Computed values

crystal & space group & case & method & result & measured \\
\hline
FeCoGa$_2$ & P4/mmm & [110] axis strained uniaxially by -1.2% & MACE-MPA-0 (machine-learned potential) & E(ε) − E(0) 0.876 meV per atom; applied uniaxial stress (σ > 0 for tension) -1.871 GPa & - \\
Ag$_3$IBr$_2$ & P-3m1 & - & DFT-r2SCAN & enthalpy of formation -0.5 eV atom⁻¹ & - \\
CsCl-type IrGa & - & - & PW91 & mean atomic volume 14 Å3/atom & volume 13.55 Å³/atom (diffraction) \\
ordered Ga$_{1.5}$Al$_{0.5}$O$_3$ & R3 & (0001) biaxial strain, ε = +3% & PET-OMAD-S (machine-learned potential) & E(ε) − E(0) 23.14 meV per atom; direction-averaged in-plane stress σ$_{ip}$ (positive for tension) 12.73 GPa & - \\
IrNi$_3$Si$_8$ & R-3m & (0001) biaxial strain, ε$_∥$ = +2.4%, ε$_⊥$ = 0 & PET-MAD-S 1.6 (machine-learned potential) & E(ε) − E(0) 13.91 meV per atom; direction-averaged in-plane stress σ$_{ip}$ (positive for tension) 6.876 GPa & - \\
HfVPtSe$_6$ & P3m1 & - & AM05 & DOS within ~0.2 eV of E$_F$ 0.583 states/eV per atom; maximum site-projected spin moment 0.000 μB & - \\
rock salt LaN & - & - & DFT (LDA) & G$_{VRH}$ 75.90 GPa; Hill Young's modulus E$_H$ 192.2 GPa; c$_{11}$ 241.1 GPa; c$_{12}$ 84.73 GPa; c$_{44}$ 74.41 GPa; isotropic Poisson ratio (VRH) 0.266 & - \\
CaMnP2O7 & P-1 & - & DFT-r2SCAN & magnetic moment 0.5 μB per atom & - \\
Cu$_2$FeSnS$_4$ & I-42m & [110] axis strained uniaxially by +1.5% & RPBE & DOS within ~0.2 eV of E$_F$ 0.287 states/eV per atom; degree of spin polarisation around E$_F$ -61.12 %; maximum site-projected spin moment 3.169 μB & - \\
MoNbS$_4$ & P-6m2 & - & GFN1-xTB (tight binding) & mean atomic volume 17 Å3/atom & - \\
SbB$_3$N$_4$ & Pmm2 & - & GFN1-xTB (tight binding) & frequency of the lowest Γ-point optical mode (negative values denote imaginary frequencies) -128.2 cm-1 & - \\
HfTi$_5$N$_6$ & P2/m & (001) biaxial strain, ε = -2.4% & PET-OMat-S (machine-learned potential) & E(ε) − E(0) 17.48 meV per atom; direction-averaged in-plane stress σ$_{ip}$ (positive for tension) -12.06 GPa & - \\